compound; symmetry; system; method; remark; result; expt.
omega-Zr; -; (21-31) facet; r²SCAN+D4; -; surface energy γ 2.0 J m-2; Zr (α (hcp), P63/mmc): mean surface energy = 1.9 J/m²
Pd3B2; R-3c, #167; (11-26) facet; r2SCAN; -; work function φ 4.7 eV; -
NiMn2N3; Immm, #71; -; r2SCAN; -; heat of formation -0.3 eV atom⁻¹; -
MgNi; Fd-3m, #227; -; r2SCAN; -; heat of formation -0.1 eV atom⁻¹; -
TiNb2Cu; P4/nmm, #129; (108) facet; r2SCAN; -; work function φ 4.4 eV; -
CuAlTe2; P-4m2; carriers: electrons; PBEsol, with HSE06's band energies; -; "best-axis electron mobility from a full-matrix-element calculation 870 cm2/V·s; in-plane (basal) mobility of electrons in a uniaxial crystal 840 cm2/V·s; electron mobility along [001] (tetragonal) or [0001] (trigonal or hexagonal) 870 cm2/V·s; weighted electron mobility μ(m*_DOS/m_e)^(3/2) 250 cm2/V·s; electron momentum scattering time 120 fs; n-type Seebeck coefficient magnitude predicted by that model for 10¹⁸ carriers/cm³ 350 uV/K"; -
NaSr2Y2AsS4; C2/m; (101) surface; r2SCAN; -; surface energy γ 0.5 J m-2; -
Rb2MgH4; I4/mmm; -; HSE06; -; "computed smallest direct band-gap energy E_g,dir 4.64 eV; theoretical density 2.71 g/cm^3; formation energy ΔE_cp relative to the most competing phases -7 meV atom⁻¹"; -
NiO2; R-3m; -; r²SCAN+U; -; volume per atom 10 Å³ per atom; -
WRuB4; Pmma, #51; -; r2SCAN; -; net spin moment 0.0 μ_B/atom; -
KNaRuOsO6; R-3, #148; -; HSE06; -; computed band-gap energy 1.4 eV; -
TaNb6Al; R-3m, #166; -; phonons alone in r²SCAN, at 300 K; -; electronic mean free path ℓ at T = 300 K calculated with r²SCAN 2.4 nm; -
VWN2; Pbcm; -; HSE06; -; computed band-gap energy 1.2 eV; -
Zr2BS; R-3m, #166; -; r2SCAN; -; volume per atom 16 Å³ per atom; -
VTe2; C2/m, #12; -; r²SCAN+rVV10; -; heat of formation -0.4 eV atom⁻¹; -
NaPrS2; P4/mmm; -; r²SCAN+rVV10; -; K_0 67 GPa; -
TiVB4; P6/mmm, #191; -; r2SCAN; -; r2SCAN resistivity of a square wire of width 8 nm at 300 K 17.8 μΩ·cm; -
ZrNbS4; P-3m1, #164; -; r²SCAN+rVV10; -; "ω_p,mid/ω_p,max (principal values) 1; solar absorptance of a flat surface 66 %; visible light transmission (VLT) at 10 nm film thickness 34 %; negative of the ratio of the real to the imaginary part of the permittivity at 1550 nm 0.00; reflectance R at λ = 1550 nm 46 %; reflectance contrast between polarisations at 1550 nm 28 points"; -
La4Te3I2; P-3m1, #164; (0001) facet; r²SCAN+rVV10; -; surface energy γ 0.1 J m-2; -
MgNiP2O7; P21; -; r²SCAN+U; -; "maximum on-site magnetic moment 1.73 μ_B; saturation magnetization 0.00 T; min(E_non-FM) − E_FM -3 meV per magnetic atom"; -
ordered NaTa0.5Nb0.5O2; P-6m2, #187; -; r2SCAN; -; volume per atom 11 Å³ per atom; -
cubic BaSnO3; -; -; HSE06; -; volume per atom 14 Å³ per atom; volume = 13.87 Å³/atom (diffraction)
IrTa3O9; P6322, #182; gap: HSE06, wavelength: 589, thickness: 500; r²SCAN with independent particles and HSE06's gap, where absorption reaches 1 per μm; -; threshold energy hν for an absorption coefficient of 1 per micron 3.45 eV; -
CsSrSbO3; P213, #198; temperature: 300; Boltzmann equation in PET-MAD, on a structure that the potential relaxed and DFT didn't; -; average phonon linewidth-to-frequency ratio at 300 K from the Boltzmann transport equation with a machine-learned interatomic potential 9.93 %; -
ordered Sn0.5Ge0.5Te; P63mc, #186; (0001) facet; r2SCAN; -; surface energy γ 0.0 J m-2; -
ordered Mg0.6Hg0.1Zn0.3; P63mc, #186; -; r2SCAN; -; volume per atom 20 Å³ per atom; -
Sr3Sn2O5S2; I4/mmm, #139; -; r²SCAN+rVV10, without spin-orbit coupling, over all directions; -; m_e* 0.27 m_e; -
SrCdSn2O6; R-3; -; HSE06; -; "bandgap calculated with spin–orbit coupling (SOC) 3.53 eV; formation energy ΔE_cp relative to the most competing phases 30 meV atom⁻¹"; -
Cs2RbInAs2; Ibam, #72; temperature: 300; Boltzmann equation in PET-MAD, on a structure that the potential relaxed and DFT didn't; -; "MLIP-BTE ⟨κ_lat⟩ at 300 K 0.66 W/mK; highest principal lattice thermal conductivity at 300 K from the Peierls–Boltzmann equation with a machine-learned force field 0.87 W/mK; min. principal κ_L (300 K, BTE, MLIP) 0.44 W/mK; ratio of maximum to minimum directional lattice thermal conductivity at 300 K from the Boltzmann transport equation with a machine learning interatomic potential 1.96; κ_L,avg (300 K, isotopically pure, BTE, MLIP) 0.66 W/mK; average phonon linewidth-to-frequency ratio at 300 K from the Boltzmann transport equation with a machine-learned interatomic potential 3.20 %"; -
NaZr2Ni2BiSb2; P3m1, #156; temperature: 300; Boltzmann equation in PET-MAD, on a structure that the potential relaxed and DFT didn't; -; "MLIP-BTE ⟨κ_lat⟩ at 300 K 2.73 W/mK; highest principal lattice thermal conductivity at 300 K from the Peierls–Boltzmann equation with a machine-learned force field 3.79 W/mK; min. principal κ_L (300 K, BTE, MLIP) 0.61 W/mK; ratio of maximum to minimum directional lattice thermal conductivity at 300 K from the Boltzmann transport equation with a machine learning interatomic potential 6.19; κ_L,avg (300 K, isotopically pure, BTE, MLIP) 2.76 W/mK; average phonon linewidth-to-frequency ratio at 300 K from the Boltzmann transport equation with a machine-learned interatomic potential 1.30 %"; -
K3NaCa(CN2)3; R-3m, #166; temperature: 300; Boltzmann equation in the hybrid HSE06; -; "average lattice thermal conductivity at 300 K (HSE06) 1.36 W/mK; phonon thermal conductivity κ_ph in the direction where it is lowest, from the Boltzmann equation with HSE06 at 300 K 1.28 W/mK; highest-to-lowest directional ratio of lattice thermal conductivity κ_l at 300 K obtained by solving the BTE with HSE06 1.10; mode-averaged relative phonon linewidth ⟨Γ/ω⟩ (HSE06 + BTE, 300 K) 5.38 %; off-diagonal fraction κ_OD/κ_L at 300 K from phonon Boltzmann transport at the HSE06 level 27.93 %"; -
ScTi(BO3)2; P2/c, #13; -; HSE06; the magnetic order is undecided; "maximum on-site magnetic moment 0.74 μ_B; saturation magnetization 0.12 T; min(E_non-FM) − E_FM 0.0 meV per magnetic atom"; -